DFT results

MgCd$_{3}$O$_{4}$ [I4/mmm]; r²SCAN; calculated smallest direct gap: 1.813 eV
GaAl$_{2}$As$_{2}$Sb [I$\bar{4}$m2], +2.25% strain along [100], no Poisson relaxation; evGW@r²SCAN; calculated smallest direct gap: 1.901 eV
monoclinic Ga$_{2}$Se$_{3}$, (001) biaxial strain, ε = -0.8%; HSE; calculated smallest direct gap: 2.119 eV; energy relative to the unstrained cell: 0.762 meV/atom; mean in-plane stress, positive in tension: -0.614 GPa [experiment: unstrained Ga2Se3 (β, Cc): band gap 1.98 eV (300 K, electrical)]
Hf$_{2}$ZrS$_{3}$Se$_{3}$ [P3m1], under 1 GPa; HSE06+D3; calculated smallest direct gap: 1.688 eV
Mg$_{2}$ZnS$_{3}$ [P6$_{3}$/mcm], in the Mg$_{2}$ZnSe$_{3}$ lattice; HSEsol; calculated smallest direct gap: 2.942 eV
PbZn$_{4}$SSe$_{4}$ [R3m], in the CdZn$_{4}$SSe$_{4}$ lattice; HSE; calculated smallest direct gap: 1.933 eV
YGaO$_{2}$S [P4mm]; LMBJ; calculated smallest direct gap: 3.882 eV
CaAgSeCl [R$\bar{3}$m], (0001) biaxial strain, ε = -1.5%; revPBE0; calculated smallest direct gap: 3.356 eV
BeTe [F-43m], +4.5% shear strain between [110] and [001]; HSE; calculated smallest direct gap: 3.948 eV [experiment: unstrained BeTe (F-43m): smallest direct gap 4.2 eV]
MoTe$_{2}$ [P$\bar{6}$m2]; vdW-DF-cx; calculated smallest direct gap: 1.021 eV [experiment: MoTe2 (P63/mmc): smallest direct gap 1.03 eV (room-temperature photoluminescence)]
La$_{4}$N$_{2}$S$_{3}$ [C2/c], +3% [010] uniaxial strain; r²SCAN+D3(BJ)-ATM; calculated smallest direct gap: 2.087 eV
Ca$_{3}$Al$_{2}$As$_{4}$ [C2/c]; GLLB-SC; calculated smallest direct gap: 2.283 eV